{"compound": "CoC2N2S2", "space_group": "C2/m, no. 12", "method": "r²SCAN", "maximum site-projected spin moment [μB]": 2.545, "observed": "ordered moment 3.02 μB (for Co, at 1.5 K, by neutron diffraction, on a powder)"}
{"compound": "BaSn2S3", "space_group": "C2/c, no. 15", "method": "PET-OMat-S (machine-learned potential)", "atomic volume [A^3/atom]": 33.6, "observed": "BaSn2S3 (P21/m): volume 26.70 Å³/atom (diffraction)"}
{"compound": "InCdF3", "space_group": "Pm-3m", "system": "on the lattice of InZnF3", "method": "DD-r²SCANH", "calculated minimum direct energy gap [eV]": 5.043}
{"compound": "LiSnAs", "space_group": "R-3m, no. 166", "system": "(10-10)-plane biaxial strain: -3%", "method": "LAK", "ΔE vs. the undeformed cell [meV/atom]": 7.248, "mean in-plane stress (negative in compression) [GPa]": -1.696}
{"compound": "cobalt sulfarsenide (CoAsS)", "space_group": "P2_13, no. 198", "system": "at the lattice parameters of RhAsS", "method": "HSE", "calculated energy band gap [eV]": 1.66, "observed": "unstrained CoAsS (cobaltite, Pca21): band gap 0.6 eV (298 K)"}
{"compound": "ZrTaRu2", "space_group": "P4/mmm, no. 123", "method": "HSE", "remark": "without LO-TO splitting", "maximum zone-center phonon frequency (no LO-TO splitting) [cm^-1]": 224}
{"compound": "Sc2NiAl", "space_group": "P4/mmm", "method": "PET-OMat-S (machine-learned potential)", "frequency of the lowest Γ-point optical mode (negative values denote imaginary frequencies) [cm^-1]": 129.7}
{"compound": "MgPd3Cu2", "space_group": "P-3m1", "method": "PET-OMat-S (machine-learned potential)", "remark": "without LO-TO splitting", "maximum zone-center phonon frequency (no LO-TO splitting) [cm^-1]": 293}
{"compound": "RbIO3", "space_group": "R3m", "method": "r²SCAN", "static ε_r": 7.5}
{"compound": "LiCa2BiO", "space_group": "P4/mmm, no. 123", "method": "HSE", "calculated energy band gap [eV]": 0.96}
{"compound": "IrCoCuAl", "space_group": "F-43m, no. 216", "method": "GGA-PBEsol", "C12 [GPa]": 194.6, "C44 [GPa]": 144.3, "maximum site-projected spin moment [μB]": 0.879, "VRH Poisson's ratio": 0.337}
{"compound": "Sr2Ca4Te5Se", "space_group": "C2/m", "method": "MS0", "atomic volume [A^3/atom]": 33.6}
{"compound": "VWCN", "space_group": "Pmn2_1, no. 31", "system": "at the lattice parameters of NbWCN", "method": "HSEsol", "electronic DOS in a window of about ±0.2 eV centered on the Fermi energy [states/eV per atom]": 0.077}
{"compound": "Sr2CN2F2", "space_group": "P-3m1", "system": "+1% uniaxial strain along [1-100]", "method": "optB88-vdW", "atomic volume [A^3/atom]": 16.9}
{"compound": "ordered Mg0.75Zn0.25O", "space_group": "Pmmm, no. 47", "system": "(001)-plane biaxial strain: +2.4%", "method": "vdW-DF2", "ΔE vs. the undeformed cell [meV/atom]": 11.25, "mean in-plane stress (negative in compression) [GPa]": 7.295}
{"compound": "ordered Rb0.5K2.5P", "space_group": "P3m1, no. 156", "system": "(0001)-plane biaxial strain: +1.5%", "method": "GGA-PBEsol", "atomic volume [A^3/atom]": 35.9}
{"compound": "MgLaNO", "space_group": "P4/mmm, no. 123", "method": "GGA-PBEsol", "atomic volume [A^3/atom]": 15.1}
{"compound": "CuAgMnSiTe4", "space_group": "I-4, no. 82", "system": "at the lattice parameters of CuAgHgSiTe4", "method": "GGA-PBEsol", "magnetic moment [Bohr magnetons per atom]": 0.62}
{"compound": "silicon carbide (SiC)", "space_group": "P6_3/mmc, no. 194", "method": "GGA-PBEsol", "ΔH_f [eV/atom]": 0.43, "observed": "SiC (phase not stated): formation enthalpy -65.3 kJ/mol (298 K)"}
{"compound": "Cs2SeSO5", "space_group": "P1, no. 1", "method": "LDA", "remark": "doubtful: it includes the strain energy of another functional's geometry", "ΔH_f [eV/atom]": -1.67}
{"compound": "Fe2Co", "space_group": "P-3m1", "system": "+1.5% biaxial strain in the (0001) plane", "method": "r²SCAN", "electronic DOS in a window of about ±0.2 eV centered on the Fermi energy [states/eV per atom]": 0.363, "spin polarisation in the vicinity of the Fermi level [%]": -28.65, "maximum site-projected spin moment [μB]": 2.974, "ΔE vs. the undeformed cell [meV/atom]": 6.653, "mean in-plane stress (negative in compression) [GPa]": 6.099}
{"compound": "Mo2Al3", "space_group": "C2/m, no. 12", "method": "SevenNet-l3i5 (machine-learned potential)", "remark": "doubtful: it relaxed to a cell whose proportions differ from the given one's by over 8%", "bulk modulus K [GPa]": 131}
{"compound": "ordered Cs0.5Rb0.5GaO2", "space_group": "I-4, no. 82", "method": "LDA", "atomic volume [A^3/atom]": 16.4}
{"compound": "FeCo2In4", "space_group": "I4/mmm, no. 139", "method": "PBEsol+SOC", "remark": "doubtful", "electronic DOS in a window of about ±0.2 eV centered on the Fermi energy [states/eV per atom]": 0.515, "maximum site-projected spin moment [μB]": 1.609, "magnitude of the largest atomic orbital magnetic moment [μB]": 0.072}